Volume: theory against experiment

### Cs8Ta6O19 (I4/m)
| source | value | notes |
|---|---|---|
| r2SCAN | 21.04 Å³/atom | calculated |
| lab | 20.67 Å³/atom | diffraction |

### C6H4ClNO2 (P1)
| source | value | notes |
|---|---|---|
| r2SCAN+D4 | 10.93 Å³/atom | calculated |
| rVV10 | 10.88 Å³/atom | calculated |
| LDA | 9.889 Å³/atom | calculated |
| r2SCAN+D3(BJ) | 10.85 Å³/atom | calculated |
| PET-OMat-S+D3(BJ) (machine-learned potential) | 10.95 Å³/atom | calculated |
| lab | 11.08 Å³/atom | 90 K, diffraction |

### C14H18N6 (P-1)
| source | value | notes |
|---|---|---|
| r2SCAN+rVV10 | 8.01 Å³/atom | calculated |
| lab | 8.11 Å³/atom | 294 K, diffraction |

### ClF3 (P21/c)
| source | value | notes |
|---|---|---|
| r2SCAN | 15.25 Å³/atom | calculated |
| lab | 16.09 Å³/atom | diffraction |

### layered perovskite La2Ag2Ti3O10
| source | value | notes |
|---|---|---|
| MACE-MPA-0+D3(BJ) (machine-learned potential) | 12.54 Å³/atom | calculated |
| LDA | 11.8 Å³/atom | calculated |
| PET-OMat-S (machine-learned potential) | 12.86 Å³/atom | calculated |
| r2SCAN | 12.48 Å³/atom | calculated |
| PBE | 12.81 Å³/atom | calculated |
| lab | 12.43 Å³/atom | diffraction |

### inverse perovskite Sc3InN
| source | value | notes |
|---|---|---|
| HSE06 | 17.61 Å³/atom | calculated |
| AM05 | 17.41 Å³/atom | calculated |
| PBEsol | 17.22 Å³/atom | calculated |
| LDA | 16.67 Å³/atom | calculated |
| PBE | 17.86 Å³/atom | calculated |
| lab | 17.60 Å³/atom | diffraction |

### Sm3Rh2 (R-3)
| source | value | notes |
|---|---|---|
| PBE | 24.81 Å³/atom | calculated |
| r2SCAN | 24.41 Å³/atom | calculated |
| lab | 24.08 Å³/atom | diffraction |

### FeC3O3S (P-1)
| source | value | notes |
|---|---|---|
| r2SCAN+rVV10 | 15.92 Å³/atom | calculated |
| r2SCAN | 17.59 Å³/atom | calculated |
| lab | 17.12 Å³/atom | 180 K, diffraction |

### C4H8AgFN8 (P-1)
| source | value | notes |
|---|---|---|
| r2SCAN+rVV10 | 9.72 Å³/atom | calculated |
| lab | 10.10 Å³/atom | diffraction |

### C12H7Br2N (P21)
| source | value | notes |
|---|---|---|
| r2SCAN+rVV10 | 11.33 Å³/atom | calculated |
| lab | 11.95 Å³/atom | 296 K, diffraction |

### Rb3CrF7 (P4/mbm)
| source | value | notes |
|---|---|---|
| r2SCAN+U | 17.2 Å³/atom | calculated |
| PBE+U | 18.58 Å³/atom | calculated |
| lab | 17.53 Å³/atom | diffraction |

### TbCo2Si2 (I4/mmm)
| source | value | notes |
|---|---|---|
| HSE06 | 14.37 Å³/atom | calculated |
| PBE | 14.75 Å³/atom | calculated |
| r2SCAN | 14.46 Å³/atom | calculated |
| PET-OMat-S (machine-learned potential) | 14.74 Å³/atom | calculated |
| PBEsol | 14.11 Å³/atom | calculated |
| lab | 14.82 Å³/atom | diffraction |

### ZrP2O7 (Pa-3)
| source | value | notes |
|---|---|---|
| r2SCAN | 15.19 Å³/atom | calculated |
| lab | 14.02 Å³/atom | diffraction |

### (C4H4N2)(C4H4O4) (P-1)
| source | value | notes |
|---|---|---|
| r2SCAN+rVV10 | 9.16 Å³/atom | calculated |
| lab | 9.76 Å³/atom | 120 K, diffraction |

### FeTi2O5 (Cmcm)
| source | value | notes |
|---|---|---|
| PBE | 11.68 Å³/atom | calculated |
| HSE06 | 11.46 Å³/atom | calculated |
| PBEsol | 11.3 Å³/atom | calculated |
| r2SCAN | 11.45 Å³/atom | calculated |
| PET-OMat-S (machine-learned potential) | 11.96 Å³/atom | calculated |
| lab | 11.62 Å³/atom | diffraction |

### CeAgGe (P63mc)
| source | value | notes |
|---|---|---|
| PET-OMat-S (machine-learned potential) | 23.05 Å³/atom | calculated |
| HISS | 23.41 Å³/atom | calculated |
| PBEsol | 21.56 Å³/atom | calculated |
| r2SCAN | 23.15 Å³/atom | calculated |
| HSE06 | 23.4 Å³/atom | calculated |
| lab | 22.98 Å³/atom | diffraction |